DFT results

1. double perovskite Sr2CeIrO6: DFT (r2SCAN) DOS-weighted average phonon frequency ωav 282 cm-1, Debye temperature θD from the average phonon frequency 541 K, maximum phonon gap width Δω_max 93 cm-1, ZPVE 52.4 meV atom⁻¹, heat capacity per unit mass at constant volume and 298 K 0.345 J/(g K)
2. beta-TaON [P21/c], holes: HSE06 with spin–orbit coupling Seebeck coefficient at 600 K and a carrier concentration of 1e+18 cm⁻³ 794 μV/K, Seebeck coefficient at 600 K and a carrier concentration of 1e+19 cm⁻³ 596 μV/K, Seebeck coefficient at 600 K and a carrier concentration of 1e+20 cm⁻³ 399 μV/K, Seebeck coefficient at 600 K and a carrier concentration of 1e+21 cm⁻³ 210 μV/K
3. triclinic B6 Ba2 O12 Zn1 [P-1]: DFT (r2SCAN) position of the strongest infrared absorption band 1405 cm-1, band strength A of the most intense IR absorption 2739 km/mol, total infrared intensity 16331 km/mol, highest infrared-active longitudinal optical mode frequency 1532 cm-1
4. hexagonal In1 S2 Ta1 [P63/mmc]: r2SCAN+rVV10 cell volume per atom 20 Å^3/atom
5. monoclinic Ga2 Ge1 Ni1 O6 [C2/c]: r2SCAN+U and HSE06 position of the strongest infrared absorption band 413 cm-1, band strength A of the most intense IR absorption 1081 km/mol, total infrared intensity 6289 km/mol, highest infrared-active longitudinal optical mode frequency 837 cm-1
6. hexagonal As1 Ba1 Ga1 O1 [P63mc], p-type conduction: r2SCAN with spin–orbit coupling peak τ-scaled power factor σS²/τ at 300 K under the constraint abs(S) ≥ 100 μV K⁻¹ 4.1 ×10¹⁰ W/(m K² s)
7. orthorhombic Y3 Zn11 [Immm]: DFT (r2SCAN) percent a-axis strain at 1% volumetric strain 0.29, per cent change in b-axis length for a unit-cell volume change of 1 per cent 0.39, Δc/c0 in percent at a ΔV/V0 of 1% 0.32
8. perovskite YCrO3: r2SCAN+U percent a-axis strain at 1% volumetric strain 0.29, per cent change in b-axis length for a unit-cell volume change of 1 per cent 0.35, Δc/c0 in percent at a ΔV/V0 of 1% 0.35
9. tetragonal Ge1 Mg2 S4 [I-42m]: DFT (r2SCAN) mean force-constant self-term for Mg 106 N/m, mean force-constant self-term for Ge 280 N/m, mean force-constant self-term for S 142 N/m
10. triclinic Ag1 P15 [P-1], n-type carriers: HSE06 with spin–orbit coupling Seebeck coefficient at 300 K and a carrier concentration of 1e+18 cm⁻³ -502 μV/K, Seebeck coefficient at 300 K and a carrier concentration of 1e+19 cm⁻³ -310 μV/K, Seebeck coefficient at 300 K and a carrier concentration of 1e+20 cm⁻³ -160 μV/K, Seebeck coefficient at 300 K and a carrier concentration of 1e+21 cm⁻³ -57 μV/K
11. α-FeO(OH): r2SCAN+U and HSE06 static k value 13 [measured: static permittivity = 11.7 (goethite, natural mineral)]
12. CsNiBr3 [P63/mmc]: r2SCAN+U+rVV10 average phonon frequency of the Cs atoms 52 cm-1, average phonon frequency of the Ni atoms 156 cm-1, average phonon frequency of the Br atoms 106 cm-1
13. ScRhF6 [R-3]: DFT (r2SCAN) highest infrared-active longitudinal optical mode frequency 669 cm-1
14. double perovskite NaLaMgWO6 [C2/m], n-type carriers: r2SCAN with spin–orbit coupling Seebeck coefficient at 900 K and a carrier concentration of 1e+18 cm⁻³ -724 μV/K, Seebeck coefficient at 900 K and a carrier concentration of 1e+19 cm⁻³ -526 μV/K, Seebeck coefficient at 900 K and a carrier concentration of 1e+20 cm⁻³ -329 μV/K, Seebeck coefficient at 900 K and a carrier concentration of 1e+21 cm⁻³ -145 μV/K
15. Y3PO3 [C2/m], electrons: r2SCAN with spin–orbit coupling max. power factor/τ (T = 300 K) 12 ×10¹⁰ W/(m K² s), max. power factor/τ (T = 600 K) 20 ×10¹⁰ W/(m K² s), max. power factor/τ (T = 900 K) 23 ×10¹⁰ W/(m K² s)
16. orthorhombic O4 P1 Tl1 [Cmcm], at 300 K: DFT (r2SCAN) median heat-carrier MFP 10 nm, median velocity of the phonons responsible for heat conduction 2.1 km/s, median relaxation time τ of the heat carriers 5.9 ps
17. rhombohedral Br4 O1 Rb6 [R-3c], n-type carriers: HSE06 with spin–orbit coupling Seebeck coefficient at 300 K and a carrier concentration of 1e+18 cm⁻³ -370 μV/K, Seebeck coefficient at 300 K and a carrier concentration of 1e+19 cm⁻³ -183 μV/K, Seebeck coefficient at 300 K and a carrier concentration of 1e+20 cm⁻³ -54 μV/K
18. RbGaS2 [C2/c]: r2SCAN+rVV10 mean force-constant self-term for Rb 32 N/m, mean force-constant self-term for Ga 190 N/m, mean force-constant self-term for S 131 N/m
19. BaCu2F8 [C2]: r2SCAN with spin–orbit coupling (remark: The undoped crystal's own electrons and holes change the coefficient by 10 μV/K or more up to 10¹⁹ per cm³ at 900 K, and the second set's often at heavier doping and lower temperature too. Those values hang on the gap, and on giving electrons and holes the same relaxation time. r2SCAN usually makes a gap too narrow. HSE06 gives these bands a gap of 3.42 eV; The holes are so heavy that they may hop rather than move in bands, which the calculation assumes) undoped electrical conductivity over relaxation time along the best-conducting direction at 600 K 0.00011 ×10¹⁸ per Ω m s, undoped electrical conductivity over relaxation time along the best-conducting direction at 900 K 0.0082 ×10¹⁸ per Ω m s, undoped σ/τ along the second-best conducting axis at 600 K 9.2e-05 ×10¹⁸ per Ω m s, undoped σ/τ along the second-best conducting axis at 900 K 0.0069 ×10¹⁸ per Ω m s, undoped electrical conductivity normalised by relaxation time τ (third principal axis, 600 K) 4.6e-05 ×10¹⁸ per Ω m s, undoped electrical conductivity normalised by relaxation time τ (third principal axis, 900 K) 0.0029 ×10¹⁸ per Ω m s
20. monoclinic Ba1 O5 Ti2 [C2/m], p-type conduction: r2SCAN with spin–orbit coupling max. power factor/τ (T = 300 K) 5.5 ×10¹⁰ W/(m K² s), max. power factor/τ (T = 600 K) 8.5 ×10¹⁰ W/(m K² s), max. power factor/τ (T = 900 K) 12 ×10¹⁰ W/(m K² s)
21. SrCaMgAs2 [Cmc21]: r2SCAN and r2SCAN+rVV10 (remark: signs depend on the cell's orientation) ionic Pockels tensor component r23^ion -1.56 pm/V, ionic Pockels tensor component r42^ion -0.56 pm/V, ionic Pockels tensor component r33^ion 0.48 pm/V, ionic Pockels tensor component r51^ion 0.10 pm/V, ionic Pockels tensor component r13^ion -1.13 pm/V
22. triclinic Eu1 K1 Mo2 O8 [P-1]: DFT (r2SCAN) maximum phonon frequency 973 cm-1, zone-center wavenumber νLO of the highest longitudinal mode 972 cm-1, DOS-weighted average phonon frequency ωav 356 cm-1, Debye temperature θD from the average phonon frequency 683 K, maximum phonon gap width Δω_max 213 cm-1, ZPVE 66.2 meV atom⁻¹
23. Mn [I-43m]: DFT (r2SCAN) maximum phonon frequency 298 cm-1, DOS-weighted average phonon frequency ωav 174 cm-1, Debye temperature θD from the average phonon frequency 333 K, maximum phonon gap width Δω_max 12 cm-1, ZPVE 32.3 meV atom⁻¹, heat capacity per unit mass at constant volume and 298 K 0.426 J/(g K) [measured: Debye temperature = 410 K (compiled low-temperature limit)]
24. tetragonal Ag4 In8 Sr1 [I4/mmm]: DFT (r2SCAN) RMS Fermi speed 0.89 ×10⁶ m/s, logarithmic average phonon frequency ω_log 7.1 meV, λ-weighted rms phonon frequency √⟨ω²⟩ 9.0 meV, product λ⟨ω²⟩ of electron-phonon coupling strength and mean-square phonon energy 44 meV², energy below which phonons contribute 50% of the EPC constant λ 7.0 meV, high-energy cut-off of the phonon spectrum 21 meV